First-principles data

When Fe1 Ge1 Sn1 in Ima2 (ferromagnetic order) is calculated with PBE+D2, the magnetic moment is 0.5 μB per atom.
We ran PBE+D3 on wurtzite silicon carbide (+1.6% biaxial strain in (10-10), no Poisson relaxation) and found that its calculated smallest direct gap is 3.887 eV. Experimentally, unstrained SiC (3C, F-43m) has a smallest direct gap of 6.0 eV (298 K).
When ordered InAs0.4Sb0.6 in R3m (under 0.5 GPa) is calculated with PBE, the volume is 33 Å³ per atom.
We ran PBE on α-lithium nitride and found that its mean electronic relative permittivity is 5.862.
When alpha-germanium monoselenide (-2% isotropic strain within the (100) plane) is calculated with rVV10, the lowest optical phonon at the zone centre (negative if imaginary) is 22.18 cm⁻¹.
We ran PET-OMat-S (machine-learned potential) on Cd1 Pb4 S5 in P-6m2 and found that its lowest optical phonon at the zone centre (negative if imaginary) is 16.02 cm⁻¹.
We ran LDA on Co1 Fe1 Ni2 in Pmm2 ([001] axis strained uniaxially by +0.5%) and found that its density of states within about 0.2 eV of the Fermi level is 1.102 states/eV per atom, its mean Fermi velocity is 2.501 10⁵ m/s, its spin polarisation near the Fermi level is -65.85 %, its largest spin moment on one atom is 2.576 μB, its energy relative to the unstrained cell is 0.235 meV/atom and its uniaxial stress, positive in tension is 1.394 GPa.
When ordered BeI1.25Br0.75 in P1 (under 1 GPa) is calculated with r2SCAN+D3(BJ) (remark: doubtful), the electron effective mass is 0.49 electron masses.
We ran PBEsol on ordered Hf0.5Zr0.5WMo in Imm2 and found that its density of states within about 0.2 eV of the Fermi level is 0.481 states/eV per atom.
When Nb3Sn (triniobium tin) in Pm-3m is calculated with PBEsol (remark: doubtful: the k-mesh, or the interpolation on it, may be too coarse), the density of states within about 0.2 eV of the Fermi level is 0.996 states/eV per atom and the mean Fermi velocity is 3.109 10⁵ m/s.
When NaNbO3 in Pm-3m (on the lattice of NaWO3) is calculated with r2SCAN, the calculated smallest direct gap is 2.967 eV. As measured, unstrained NaNbO3 (Pbcm) has a smallest direct gap of 4.45 eV (295 K, spectroscopic ellipsometry).
When Mo1 N2 Ta1 in P-3m1 is calculated with SevenNet-l3i5 (machine-learned potential) (remark: without LO-TO splitting), the highest zone-center phonon is 368 cm⁻¹.
When Nb1 S5 Ta1 in Pmm2 is calculated with r2SCAN, the calculated band gap is 1.1 eV.
We ran PBE on Mn2CoPtNi12 in I4/mmm and found that its density of states within about 0.4 eV of the Fermi level is 1.219 states/eV per atom, its spin polarisation near the Fermi level is -40.30 % and its largest spin moment on one atom is 3.312 μB.
We ran PBEsol on Al1 Nb6 Pt1 in P-4m2 and found that its density of states within about 0.4 eV of the Fermi level is 0.995 states/eV per atom.
When ordered InTe0.25Se0.25S0.5 in Pm (-2.25% isotropic strain within the (001) plane) is calculated with HSE06@PBE, the calculated smallest direct gap is 1.843 eV.